DFT results

Nb4AlC2P (P-6m2) was studied in DFT-r2SCAN, where its volume per atom equals 14.2 Å³ per atom.
MnFe2CoNi2 (P4/mmm) was studied in MACE-MPA-0 (machine-learned potential), where its lowest optical phonon frequency at Γ (imaginary shown as negative) equals 99.18 1/cm.
Within DFT-r2SCAN, a titanium dopant on a tantalum site (Ti_Ta) (site 3 of 3) in Ta5Mo3 (C2/m) (1 in 15) is found to have a N(E) within ~0.4 eV of EF of 0.816 states/eV per atom.
A zirconium dopant on a niobium site (Zr_Nb) in Nb3Te4 (P63/m) (1 in 12) was studied in r²SCAN+rVV10+SOC, where its N(E) within ~0.4 eV of EF equals 0.399 states/eV per atom.
CsKLi2TiSe4 (P2) was studied in DFT (LDA) (remark: doubtful: it includes the strain energy of another functional's geometry), where its formation energy equals -1.27 eV per atom.
A neutral vacant vanadium site (Va_V) in VB3 (R-3m) (32-atom cell) was studied in DFT-r2SCAN, where its N(E) within ~0.4 eV of EF equals 0.275 states/eV per atom.
Within DFT-r2SCAN, Sc2Pd4ZnIn (R-3m) is found to have a formation energy of -0.85 eV per atom.
A phosphorus dopant on an oxygen site (P_O) (next to 1 Nb) in ordered LiTa0.5Nb0.5O3 (Pmm2) (1 in 18) was studied in DFT-PBEsol, where its calculated E_LUMO − E_HOMO equals 0.000 eV.
Within PET-OMat-S (machine-learned potential), a neutral vacant phosphorus site (Va_P) (site 2 of 3) in GaAl5P3As3 (Pm) (24-atom cell, from the pure elements) is found to have a formation energy of 3.70 eV.
Within M06-2X, Hg2Be3Se3Te2 (Cm) is found to have a strong optical absorption onset E_onset at 10 μm⁻¹ of 4.398 eV, a R(589 nm) of 17.76 %, a refractive index n (λ = 589 nm) of 2.457, an optical extinction coefficient at a wavelength of 589 nm of 0.000, a refractive index n (λ = 193 nm) of 2.719 and an optical extinction coefficient at a wavelength of 193 nm of 1.125.
Within HSE12, an antimony dopant on a selenium site (Sb_Se) in tricobalt tetraselenide (I41/amd) (1 in 16) (remark: doubtful: the run may have ended in a false, metastable or unconverged electronic or spin state) is found to have a N(E) within ~0.4 eV of EF of 0.265 states/eV per atom.
Within DFT-r2SCAN, a platinum dopant on an aluminum site (Pt_Al) (6-fold site) in δ-Al3Ni2 (P-3m1) (1 in 18) is found to have a N(E) within ~0.4 eV of EF of 0.360 states/eV per atom.
C substituting for N in Zr4BN2 (Cmcm) (1 in 12) was studied in DFT-PBEsol, where its N(E) within ~0.4 eV of EF equals 0.456 states/eV per atom.
Within DFT-PBEsol, a (110) film of TiAg2Al (about 8 Å thick) is found to have a work function of 4.26 eV.
A (0 0 1) slab of CrCo (Pmma) (8.6 Å film) was studied in MEAM (force field), where its surface formation energy equals 1.84 J m-2.
Within DFT-HSE06, Cs2AgCoCl6 (P-3m1) is found to have a lattice constant a of 7.272 Å, a cell parameter along the c axis of 6.699 Å, a ρ_calc of 3.493 g/cm3, an average nearest-neighbour interatomic distance of 2.583 Å and an average Cl nearest-neighbor distance of 2.273 Å.
A (110) film of Fe4Ge (about 9 Å thick) was studied in DFT-HSE06 (remark: doubtful), where its work function equals 3.78 eV.
Zr5FeZn4 (P4/mmm) was studied in DFT-PBEsol, where its net magnetization equals 0.05 μB per atom.
An antimony dopant on a zirconium site (Sb_Zr) in rock-salt zirconium mononitride (Fm-3m) (1 in 16) was studied in r²SCAN+D3(BJ)-ATM, where its N(E) within ~0.4 eV of EF equals 0.301 states/eV per atom.
Within MACE-MPA-0 (machine-learned potential), neptunium(IV) oxide (Fm-3m) is found to have a volume per atom of 13.0 Å³ per atom. As measured, NpO2 (Fm-3m) has a volume of 13.37 Å³/atom (diffraction).
Within PET-OMat-S (machine-learned potential), MgCu3Zn2 (P63/mmc) (remark: without LO-TO splitting) is found to have a highest optical phonon frequency at Γ of 273 1/cm.
Co8Al7W (Cmmm) (middle pair) was studied in DFT-r2SCAN, where its N(E) within ~0.4 eV of EF equals 0.408 states/eV per atom, its spin polarisation near the Fermi level equals 44.50 %, its net spin magnetic moment per cell equals 7.668 Bohr magnetons, its largest local spin magnetic moment μ_spin equals 0.780 Bohr magnetons and its defect pairing energy (negative when pairing is favourable) equals -0.412 eV.
Within BLYP, a neutral titanium-on-iridium antisite defect (Ti_Ir) in TiIrP (Pnma) (24-atom cell, from the pure elements) (remark: doubtful: it includes the strain energy of another functional's geometry) is found to have a formation energy of 0.37 eV.
A (10-10) slab of Ba2LaAg6 (P6/mmm) (7.2 Å film) was studied in MACE-MPA-0 (machine-learned potential), where its surface formation energy equals 0.57 J m-2.